Calculated properties

## Ag₇CuO₄ (space group R-3m), (10-10) biaxial strain, ε = +1%
DFT (PBE) results
c: 15.26 Å
density ρ: 6.845 g/cm³
average nearest-neighbor distance: 2.026 Å
distance from silver to the closest atom in its first coordination shell: 2.061 Å
maximum distance from Ag to its first-shell neighbors: 2.135 Å
lattice strain perpendicular to the (10-10) planes: -1.755 %

## CdZnS2 (space group P3m1)
DFT (PBEsol) results
theoretical bandgap: 1.20 eV

## Sn₂Mn₃V₃ (space group P-6m2), (0001) biaxial strain, ε = +1.6%
PET-OMat-S (machine-learned potential) results
V/N: 14.9 A^3/atom

## ZnBeCd₄Se₂Te₄ (space group P3m1)
PET-OMAD-S (machine-learned potential) results
modulus of rigidity (Hill average): 13.17 GPa
isotropic Young's modulus in the Voigt–Reuss–Hill (VRH) scheme: 36.06 GPa
C11: 58.94 GPa
C12: 38.95 GPa
C13: 33.12 GPa
C33: 89.36 GPa

## AgAuMg₂ (space group Fm-3m), (111) biaxial strain, ε = -1.5%
revPBE results
V/N: 18.3 A^3/atom

## B1 lanthanum monosulfide
r2SCAN meta-GGA results
average DOS within approximately ±0.2 eV of the Fermi level: 0.545 states/eV per atom
Fermi velocity averaged over the Fermi surface: 7.365 10⁵ m/s

## Li2NbBiO6 (space group R-3)
DFT (PBEsol) results
formation enthalpy: -1.97 eV/atom

## Mo₄SSe₇ (space group Pm), (001) biaxial strain, ε = +1.5%
DFT-LDA results
orientationally averaged effective hole mass (harmonic average): 0.831 mₑ

## ZnCdSe₂ (space group P3m1)
DFT-LDA results
bulk elastic modulus: 62 GPa

## CuTlO (space group Cmme)
DFT (PBE) results
remark: doubtful
avg. NN distance at the Tl site (2 neighbors): 2.596 Å

## Ni₂CoFe (space group R-3m), (0001) biaxial strain, ε = -1%
DFT (PBEsol) results
magnetic moment: 1.36 μB/atom

## AlGa₂As₂P (space group I-4m2)
DFT (PBE) results
theoretical min. direct gap: 1.081 eV

## TiW₂HfO₈ (space group Pm), under uniaxial strain of -2% in the [010] direction
DFT (PBEsol) results
average DOS within approximately ±0.4 eV of the Fermi level: 0.344 states/eV per atom
strain energy: 4.599 meV atom⁻¹
uniaxial stress (tension positive): -6.325 GPa

## TiCoAgAl (space group P4mm)
WC results
V/N: 14.1 A^3/atom

## ZrSi₂O₆ (space group C222), (001) biaxial strain, ε = -1.2%
SevenNet-0 (machine-learned potential) results
strain energy: 1.490 meV atom⁻¹
average of the two in-plane principal stresses (tension taken as positive): -1.121 GPa

## Al₂PAs (space group P-4m2), ordered P-4m2 structure with 22% unlike-atom pairs
HSE06@PBE results
theoretical bandgap: 2.04 eV

## arsenic(III) selenide (space group C2/m), (100) biaxial strain, ε = +1.5%
PBE+D3(BJ) results
maximum distance from Se to its first-shell neighbors: 3.019 Å
lattice strain perpendicular to the (100) planes: -0.890 %

## BiCd₂ (space group P6/mmm)
DFT (PBE) results
V/N: 27.0 A^3/atom

## TaSi₃C₂Ge₂ (space group P3m1)
DFT-LDA results
average DOS within approximately ±0.2 eV of the Fermi level: 0.371 states/eV per atom

## ZnCdSSe (space group P3m1)
PBE0@PBE results
theoretical bandgap: 2.17 eV
expt.: Cd0.5Zn0.5S0.5Se0.5 (wurtzite, P63mc): band gap = 2.43 eV (film, 300 K, optical transmission)

## VAsCl (space group P3m1), (0001) biaxial strain, ε = +3%
PBE+D3(BJ) results
magnetic moment: 0.07 μB/atom

## GaBAs₂ (space group R3m)
SevenNet-0 (machine-learned potential) results
formation enthalpy: 0.00 eV/atom

## Cu₂FeMo (space group Pmmm)
WC results
average DOS within approximately ±0.4 eV of the Fermi level: 0.780 states/eV per atom
max. atomic spin moment ms: 1.850 μB

## TiZrSi₂ (space group Pmn2₁), (001) in-plane biaxial strain of +2.4%, no out-of-plane cell relaxation
DFT (PBE) results
theoretical bandgap: 0.00 eV